Simulation summary

A (11-20)-oriented surface of CdMgO3Zn (P3m1) (8.4 Å thick) was studied in HSE06@PBE, where its electron affinity equals 4.23 eV.
Within PBE, LaNaO6Zr2 (Imm2) is found to have a theoretical widest gap near the Fermi level of 3.778 eV and a theoretical gap between filled and empty levels of 3.778 eV.
Within rev-vdW-DF2, Be substituting for B (site 1 of 2) in BN (P-6m2) (1 in 18) is found to have a substitution energy of 3.18 eV.
A (001)-oriented surface of CMoW (P2_1/c) (12.1 Å thick) was studied in PET-MAD-S 1.6 (machine-learned potential), where its surface energy equals 3.30 J/m2.
Within PBE, a (001)-oriented surface of rock-salt SrTe (Fm-3m) (13.4 Å thick) is found to have a theoretical smallest direct gap of 1.883 eV. In the lab, bulk SrTe (Fm-3m) shows a smallest direct gap of 3.6 eV (optical spectroscopy).
A (11-20)-oriented surface of ordered Ga0.25Al0.75P0.5Sb0.5 (R3m) (8.3 Å thick) was studied in PBE, where its ionization potential equals 5.07 eV.
A (11-20)-oriented surface of FePd (R-3m) (8.2 Å thick) was studied in PBE, where its magnetic moment equals 1.66 μB/atom.
Hf4Zr3ScSi4Ge4 (Cm) was studied in SevenNet-l3i5 (machine-learned potential), where its bulk modulus equals 130 GPa.
A substitutional silicon impurity at the antimony site (site 1 of 2) in ordered Ga0.2Al0.8As0.6Sb0.4 (Cm) (substituted fraction x = 1/6) was studied in PBEsol+D3(BJ) (remark: doubtful: it includes the strain energy of another functional's geometry), where its substitution energy equals 0.72 eV.
Within PBE, a substitutional gallium impurity at the silicon site (site 3 of 5) in ordered Sn0.25Si1.25Ge0.5C (P3m1) (Ga doping level: 5%) is found to have a density of states within about 0.4 eV of the Fermi level of 0.120 states/eV per atom.
Within PBE, a neutral gallium-on-indium antisite in a sheet of ordered In0.5Ga0.5S (36-atom supercell, referenced to the pure elements) is found to have a formation energy of -0.34 eV.
Ge2Si2TiV (F222) was studied in r²SCAN, where its formation energy equals -0.34 eV/atom.
The (0001) surface of Li2AgP (P63/mmc) (3.8 Å film) was studied in r²SCAN, where its electron affinity equals 1.61 eV.
Cd3HgZnSe5 (Cm) was studied in PBE (remark: doubtful: it includes the strain energy of another functional's geometry), where its formation energy equals -0.54 eV/atom.
Within MS2, AlGeNa (P4/nmm) is found to have a density of states within about 0.2 eV of the Fermi level of 0.130 states/eV per atom.
Within LDA, the (110) surface of rock-salt YN (Fm-3m) (8.7 Å film) (remark: doubtful: it includes the strain energy of another functional's geometry) is found to have a surface energy of 2.66 J/m2.
A substitutional antimony impurity at the selenium site in Bi2O2Se (I4/mmm) (substituted fraction x = 1/5) was studied in BLYP (remark: doubtful: the moment doesn't fit the electron count, so bands are partly filled on this k-mesh), where its net spin moment of the cell equals 0.870 μB and its largest spin moment on one atom equals 0.260 μB.
Within RPBE, a (0001) thin film of Ag (thickness ≈ 7 Å, Cu substituted for the outermost Ag) is found to have a work function of 4.35 eV.
Within SevenNet-l3i5 (machine-learned potential), ordered Hf0.5Zr0.5Sn0.5Ge0.5O4 (Pm) is found to have a volume of 12.1 Å³/atom.
Within rev-vdW-DF2, a (100)-oriented surface of NbTi (Cmmm) (4.8 Å thick) (remark: doubtful: it includes the strain energy of another functional's geometry) is found to have a surface energy of 2.12 J/m2.
Within PBEsol, C7Ge5 (Cm) is found to have a formation energy of 0.77 eV/atom.
A neutral vacant silicon site (site 2 of 2) in ordered Ge0.25Si0.75O2 (P-4) (24-atom supercell, referenced to the pure elements) was studied in MACE-MPA-0 (machine-learned potential), where its formation energy equals 16.16 eV.
Within PBE, the (111) surface of Cs2SnI6 (Fm-3m) (13.9 Å film) is found to have a mean distance to the nearest neighbour of 3.178 Å, a distance between the film's outermost nuclei of 10.32 Å and a shortest distance between two atoms of 2.898 Å.
A substitutional germanium impurity at the silicon site (site 5 of 7) in CoMoNi3Si7 (R3m) (substituted fraction x = 1/21) was studied in PET-OMat-S (machine-learned potential), where its substitution energy equals 0.43 eV.
H substituting for F in silver subfluoride (Ag2F) (P-3m1) (25% H) was studied in AM05 (remark: doubtful), where its density of states within about 0.4 eV of the Fermi level equals 0.152 states/eV per atom.
The (110) surface of GaAlP2 (Pmc21) (10.0 Å film) was studied in PBE+D3, where its electron affinity equals 3.89 eV.
The (11-20) surface of CuZnS2 (P3m1) (3.8 Å film) was studied in PBE, where its density of states within about 0.2 eV of the Fermi level equals 0.382 states/eV per atom.
Within PBE, a (010)-oriented surface of Al3Cu (R-3m) (5.6 Å thick) is found to have a work function of 4.17 eV.
Within PBEsol, the (0001) surface of Ni2In3 (P-3m1) (5.3 Å film) is found to have a surface energy of 1.14 J/m2.
A (010)-oriented surface of N2O2WZr (Pc) (5.1 Å thick) was studied in PBE, where its surface energy equals 0.23 J/m2.
A (100)-oriented surface of TiAl3-type Pd3Ta (7.9 Å thick) was studied in LDA (remark: doubtful: it includes the strain energy of another functional's geometry), where its surface energy equals 2.64 J/m2.
A (11-20)-oriented surface of AuIn4Pt (R-3m) (4.6 Å thick) was studied in PBEsol, where its density of states within about 0.2 eV of the Fermi level equals 0.525 states/eV per atom.